Calculations on AlAs7Ga4In2 in Imm2 with PET-OMat-S+D3(BJ) (machine-learned potential) yield an E_form of -0.26 eV/atom.

Calculations on AlAs2In5P4 in P3m1 with r2SCAN yield an E_form of -0.41 eV/atom.

Calculations on S3Se3Sn2Zr in P3m1 with rev-vdW-DF2 (remark: doubtful: the gap is so narrow that the bands may be inverted) yield a hole effective mass (harmonic mean over directions) of 0.268 m_0.

Calculations on AlGaIn2P4 in I-4 with PBE0@PBE yield a theoretical VBM–CBM gap of 2.94 eV. In experiments on Al0.25Ga0.25In0.5P (alloy, F-43m), the band gap is 2.25 eV (disordered alloy, at direct-indirect crossover composition).

Calculations on CdO6Sn2Zn in R3 with PBEsol yield an E_form of -1.53 eV/atom.

Calculations on Li3FeN2 in Ibam (-1% uniaxial strain along [010]) with PBEsol yield a total magnetic moment per atom of 0.11 μ_B/atom.

With SevenNet-l3i5 (machine-learned potential), we obtain for chalcopyrite AgInS2 in I-42d an average volume per atom of 25.3 Å³/atom. As measured, it has a volume of 24.16 Å³/atom (diffraction).

With PET-OMAD-S (machine-learned potential), we obtain for monoclinic RbTaO3 in C2/m (+1.2% uniaxial strain along [010]) an average volume per atom of 16.6 Å³/atom. In experiments on unstrained RbTaO3 (C2/m), the volume is 16.53 Å³/atom (diffraction).

Calculations on LiNbO3-type GeO3Zn (-2% (10-10) biaxial strain) with HSE06@PBE yield a theoretical VBM–CBM gap of 3.33 eV.

Calculations on a two-dimensional (2D) nanosheet of PbSe2SiTe with r2SCAN (remark: doubtful) yield an E_vac − E_F of 6.27 eV.

Calculations on Zr3GeO8 in I-42m with LDA yield a theoretical E_g (direct) of 4.232 eV.

Calculations on a sheet of C (+1.2% uniaxial strain in its plane, at right angles to a shortest lattice vector) with PBEsol yield a theoretical VBM–CBM gap of 0.00 eV.

With r2SCAN, we obtain for chalcopyrite As2SiZn in I-42d a theoretical VBM–CBM gap of 1.41 eV. When As2SiZn (I-42d) is measured, the band gap is 1.7 eV.

Calculations on CrFe3O6 in R3 with PET-OMat-S (machine-learned potential) yield a bulk modulus of 190 GPa.

With PET-OMat-S (machine-learned potential), we obtain for Li4N4NbSc in P2/m a bulk modulus of 123 GPa.

With r2SCAN0, we obtain for rutile O2Ti in P42/mnm a theoretical VBM–CBM gap of 4.51 eV. Measurements on it find a band gap of 3.03 eV (rutile, direct forbidden).

Calculations on BaO6SrTi2 in Pmm2 with PBEsol yield an a of 3.933 Å, a unit cell dimension b of 7.860 Å, a unit-cell edge length c of 3.981 Å, a mass density of 5.623 g cm⁻³, an average nearest-neighbor distance ⟨d_NN⟩ of 2.078 Å and a minimum first-shell distance around Ba of 2.765 Å.

With PET-OMAD-S (machine-learned potential), we obtain for ZrTaC2 in Pmm2 an E_form of -0.21 eV/atom.

With LDA, we obtain for IrMoO9W in P4mm (under 3 GPa pressure) (remark: doubtful: the average over energy may be far from the value at the Fermi level itself, and can even change the other way) an electronic density of states near the Fermi level (within about 0.4 eV) of 0.295 states/eV per atom.

With PBEsol, we obtain for Cd2CuO4Zn in P3m1 an E_form of -0.93 eV/atom.

With HSE06@PBE, we obtain for PbSiF6 in R-3 (-1% biaxial strain in the (10-10) plane) a theoretical E_g (direct) of 7.339 eV.

Calculations on Cu2S in Cmcm with PBEsol+U yield a bulk modulus of 53 GPa.

Calculations on Cd3Pb2Se6Zn in P4/mmm (under 1 GPa pressure) with PBEsol yield an average volume per atom of 23.4 Å³/atom.

Calculations on GeSi2 in C2/c with HSE06 yield a theoretical E_g (direct) of 1.111 eV.

With PET-OMAD-S+D3(BJ) (machine-learned potential), we obtain for AuI4Li in P21/c (+1% (001) biaxial strain) an average volume per atom of 29.6 Å³/atom. Measurements on unstrained AuI4Li (P21/c) find a volume of 33.09 Å³/atom (diffraction).

With PBE, we obtain for Co2Mn3Pt5 in P2/m a minimum first-shell distance around Pt of 2.675 Å and a longest Pt–neighbour distance in the first coordination sphere of 2.904 Å.

With LDA, we obtain for GdLaPd4 in F-43m (remark: doubtful) an electronic density of states near the Fermi level (within about 0.2 eV) of 0.546 states/eV per atom and a spin polarization near E_F of -41.37 %.

Calculations on PbSeSnTe in P4/mmm with PET-OMAD-S (machine-learned potential) yield an average volume per atom of 30.0 Å³/atom.

Calculations on AlAs2Ga2P in I-4m2 (+2% (001) biaxial strain) with PET-MAD-S 1.6 (machine-learned potential) yield an average volume per atom of 22.4 Å³/atom.

Calculations on InN4Sc2Y in I4/mmm (+4.5% shear deformation between [110] and [001]) with PBEsol yield a theoretical VBM–CBM gap of 0.51 eV.

Calculations on MnFePtPd in Pmmm with PBE (remark: not the ground state) yield an electronic density of states near the Fermi level (within about 0.2 eV) of 1.086 states/eV per atom, an average v_F of 3.134 10⁵ m/s, a spin polarization near E_F of -42.47 % and a largest local magnetic moment (spin contribution) of 3.404 μB.

With PBE, we obtain for AlAs8Ga4In3 in Pm (-1% (001) biaxial strain) an a of 5.834 Å, a unit cell dimension b of 4.134 Å, a unit-cell edge length c of 16.91 Å, a mass density of 5.089 g cm⁻³, an average nearest-neighbor distance ⟨d_NN⟩ of 2.521 Å and a minimum first-shell distance around In of 2.611 Å.